Calculations on Ca7MgZn8O16 (Pmn21) (no spin) with r²SCANh yield a computed band gap E_g of 3.29 eV.
With DD-r²SCANH with spin-orbit coupling, we obtain for monoclinic Hf1 O6 Pb2 (P2₁/c) a computed band gap E_g of 2.30 eV.
Calculations on monoclinic Ag1 Cs1 Hf1 S3 (P2₁/m) with HSE06 yield a computed band gap E_g of 1.90 eV.
With HSE06, we obtain for triclinic Cl9 Cu2 H4 Li2 Mg2 P1 (P1) a computed band gap E_g of 4.17 eV.
With HSE06, we obtain for orthorhombic Fe1 P1 Ta1 (Pnma) a computed band gap E_g of 0.00 eV.
With an optimally tuned hybrid with spin-orbit coupling, we obtain for orthorhombic Ca2 Mo1 N1 O5 Y1 (Cmc2₁) a computed band gap E_g of 5.04 eV.
Calculations on orthorhombic Mg15 S12 Se2 Te1 (Imm2) with r²SCAN yield a computed band gap E_g of 1.69 eV.
With r²SCAN, we obtain for orthorhombic Hf2 Mn1 N4 (Pnnm) a computed band gap E_g of 0.00 eV.
With r²SCAN, we obtain for TlMg7ScSi7F48 (P1) a computed band gap E_g of 5.46 eV.
In experiments on F1 O1 Y1 (R-3m), the band gap is 7.2 eV (powder). Calculations on orthorhombic F1 O1 Y1 (Pnma) with HSE06 yield a computed band gap E_g of 7.06 eV.
With HSE06, we obtain for Li7BiSe2 (Immm) a computed band gap E_g of 1.52 eV.
As measured, Al2 O5 Si1 (Pnma) has a band gap of 9.1 eV (single crystal, XPS valence edge plus core-level electron energy loss onset). Calculations on monoclinic Al2 O5 Si1 (C2/m) with HSE06 yield a computed band gap E_g of 7.22 eV.
With r²SCAN+rVV10, we obtain for Ba2VSe4 (P21/m) a computed band gap E_g of 0.27 eV.
With r²SCANh, we obtain for cubic Na8 Sb4 Ti1 (Fd-3m) a computed band gap E_g of 1.81 eV.
Calculations on monoclinic Ag2 Hg1 Se4 Si1 (Pc) with HSE06 yield a computed band gap E_g of 1.40 eV.
Calculations on monoclinic ordered Ga₀.₅Al₀.₅Te (Cm) (no spin) with r²SCAN+rVV10 yield a computed band gap E_g of 1.64 eV.